compound & symmetry & system & measured & theory & remark & result \\
\hline
CdPbSnS3 & Pmn21 & - & - & PET-MAD-S 1.6 (machine-learned potential) & - & S-wave velocity of the polycrystalline material 1.912 km s⁻¹; elastic Debye temperature θ_D 218.8 K \\
Ta5Fe & P4/mmm & -1.2% biaxial strain in the (100) plane & - & DFT-r2SCAN & - & density of states N(E) averaged over approximately E_F ± 0.2 eV 0.866 states/eV per atom; spin polarisation in the vicinity of the Fermi level 5.31 %; maximum spin magnetic moment on a single atom 1.696 Bohr magnetons; E_strain 4.260 meV atom⁻¹; mean biaxial stress (tension positive) -3.135 GPa \\
LiMgSeCl & R3m & - & - & DFT-r2SCAN & doubtful & direction-averaged hole mass m_h (harmonic mean) 0.672 m_e \\
SnZn3Se4 & R3m & - & - & CAM-B3LYP & - & calculated VBM–CBM gap 3.37 eV \\
TiSnTe4 & P3m1 & ε_biax = +1.5% in the (0001) plane & - & rVV10 & - & lowest ω_opt(Γ) (< 0 if imaginary) 15.29 cm-1 \\
Zn2AlBiO6 & R3 & - & - & SevenNet-l3i5 (machine-learned potential) & - & elastic stiffness constant C44 61.21 GPa; Voigt-Reuss-Hill Poisson ratio ν_VRH 0.319; longitudinal wave velocity of the polycrystalline aggregate 6.101 km s⁻¹; S-wave velocity of the polycrystalline material 3.145 km s⁻¹; elastic Debye temperature θ_D 469.3 K \\
CaCu5 & F-43m & - & - & DFT-HSE06 & doubtful: it includes the strain energy of another functional's geometry & ΔH_f -0.03 eV/atom \\
ZrTi3C2S2 & P3m1 & - & - & SevenNet-0 (machine-learned potential) & without LO-TO splitting & highest phonon wavenumber at q = 0 (without LO–TO splitting) 460 cm-1 \\
NbPt2 & Immm & - & volume = 15.60 Å³/atom (diffraction) & r2SCAN+SOC & - & cell volume per atom 15.8 A^3/atom \\
GeTiO4 & C2221 & cell parameters taken from GeSiO4 & - & DFT-HSE06 & - & ⟨d_NN⟩ 1.746 Å; average nearest-neighbor distance at the 4-coordinate Ti site 1.797 Å \\
SrGe4Se2S3 & Immm & - & - & DFT-HSE06 & - & calculated VBM–CBM gap 0.97 eV \\
cubic cesium sodium iron chloride & - & shear strain of +0.75% between the [001] and [110] directions & unstrained Cs2NaFeCl6 (Fm-3m): ordered moment = 3.4 μB (for Fe, 1.5 K, neutron powder diffraction) & DFT-r2SCAN & - & maximum spin magnetic moment on a single atom 4.072 Bohr magnetons; E_strain 0.066 meV atom⁻¹; σ_shear 0.102 GPa \\
InAlO3 & C2/m & - & - & MACE-MPA-0+D3(BJ) (machine-learned potential) & - & lowest ω_opt(Γ) (< 0 if imaginary) 94.66 cm-1 \\
Ru2C & Pnnm & - & - & PBEsol+DMFT & - & largest lasting magnetic moment of any d shell in the paramagnetic regime 0.159 Bohr magnetons; largest instantaneous d-electron local moment 1.593 Bohr magnetons; mass enhancement factor 1.223 \\
Sr2AgAuO4 & C2/m & - & - & DFT-PBEsol & - & arithmetic mean of the Voigt and Reuss shear moduli 33.50 GPa; polycrystalline Young's modulus (Hill) 89.59 GPa; Voigt-Reuss-Hill Poisson ratio ν_VRH 0.337; longitudinal wave velocity of the polycrystalline aggregate 4.299 km s⁻¹; S-wave velocity of the polycrystalline material 2.132 km s⁻¹ \\
YLaSi2 & Amm2 & - & - & HSE12 & - & density of states N(E) averaged over approximately E_F ± 0.2 eV 0.504 states/eV per atom; mean carrier speed at the Fermi energy 4.055 10⁵ m/s \\